First-principles data

r2SCAN+D3(BJ) run on Cl (chlorine) (No. 64) finished: ΔE (vs. P21/c phase) = -10.97 meV atom⁻¹
DFT-HSE06 run on SrCu2SnSb2 (No. 164) finished: volume per atom = 25.0 Å3/atom
DFT-PBEsol run on ordered Ta0.25Nb0.75Ni2 (No. 156) finished: average DOS within approximately ±0.4 eV of the Fermi level = 1.309 states/eV per atom
HSE06+BSE run on Ta2O5 (tantala) (No. 12), +4.5% [001]/[010] shear strain finished: median photon energy of the optical transitions = 7.002 eV
HISS run on La2Ni2O7 (No. 227) (remark: without LO-TO splitting) finished: maximum zone-center phonon frequency (no LO-TO splitting) = 623 cm⁻¹
DFT-r2SCAN run on Ba2Cu2PAs (P-6m2) finished: volume per atom = 24.2 Å3/atom
DFT-r2SCAN run on In4GaAs4Bi (R3m) finished: mass per unit volume = 5.904 g/cm³, mean nearest-neighbour distance = 2.616 Å, cell parameter a = 4.356 Å, c-axis length = 53.29 Å, avg. NN distance at the Bi site (4 neighbors) = 2.755 Å
revTPSS run on HgZr2Mo (No. 123) finished: volume per atom = 19.7 Å3/atom
PBEsol+U run on BaMn2F6 (No. 162), magnetic configuration: parallel finished: maximum local spin moment = 4.231 μ_B
DFT-r2SCAN run on Ag2SnSbTe4 (No. 10) finished: average DOS within approximately ±0.2 eV of the Fermi level = 0.238 states/eV per atom
MACE-MPA-0 (machine-learned potential) run on ordered Cs0.25Li0.75TaSe3 (No. 204) finished: volume per atom = 23.7 Å3/atom
HSE06@PBE run on ordered Ge0.5Si0.5O2 (No. 20), ε_biax = +1% in the (010) plane finished: calculated energy gap = 6.32 eV
SevenNet-0+D3(BJ) (machine-learned potential) run on As3S3O2 (No. 139) finished: volume per atom = 16.2 Å3/atom
SevenNet-l3i5 (machine-learned potential) run on Al9Ga3N2 (P-3m1) finished: formation enthalpy = -0.10 eV atom⁻¹
GW (G0W0 from HSE06) run on OII-hafnia, uniaxial ε_[010] = +2%, ε⊥ = 0 finished: photon energy at which the absorption coefficient reaches 10 μm⁻¹ = 6.801 eV, R at 589 nm = 13.99 %, n(589 nm) = 2.195, optical extinction coefficient at a wavelength of 589 nm = 0.000, n(193 nm) = 2.770, optical extinction coefficient at a wavelength of 193 nm = 0.043 [observed: unstrained HfO2 (phase not stated): refractive index = 1.95 (infrared)]
DFT-PBEsol run on LaHfSbO6 (No. 149), +1% biaxial strain parallel to (11-20), zero out-of-plane strain finished: photon energy at which the absorption coefficient reaches 10 μm⁻¹ = 4.152 eV, R at 589 nm = 13.23 %, n(589 nm) = 2.143, optical extinction coefficient at a wavelength of 589 nm = 0.000, n(193 nm) = 2.692, optical extinction coefficient at a wavelength of 193 nm = 0.765
PBE0 run on Al2PAs (R-3m) finished: calculated energy gap = 1.60 eV
DFT-PBEsol run on Heusler MnNi2Sb, under uniaxial strain of +2% in the [001] direction finished: volume per atom = 13.3 Å3/atom [observed: unstrained MnNi2Sb (Fm-3m): volume = 13.50 Å³/atom (diffraction)]
DFT-r2SCAN run on WN (Pnma) finished: average DOS within approximately ±0.4 eV of the Fermi level = 0.383 states/eV per atom
DFT-PBEsol run on Mg3Lu4Al (P4/mmm) finished: volume per atom = 23.8 Å3/atom
SevenNet-0+D3(BJ) (machine-learned potential) run on Rb2GeSb2 (No. 72) finished: volume per atom = 39.4 Å3/atom
MVS run on TlBr2I (No. 194) finished: mh* (harmonic average over directions) = 1.665 m_e
r2SCAN+D4 run on SbCl5 (antimony pentachloride) (No. 194) finished: electron effective mass m* = 0.46 m_e
r2SCAN-L run on FeSnSi2 (No. 63), lattice fixed to that of FeAlSi2 finished: calculated energy gap = 0.00 eV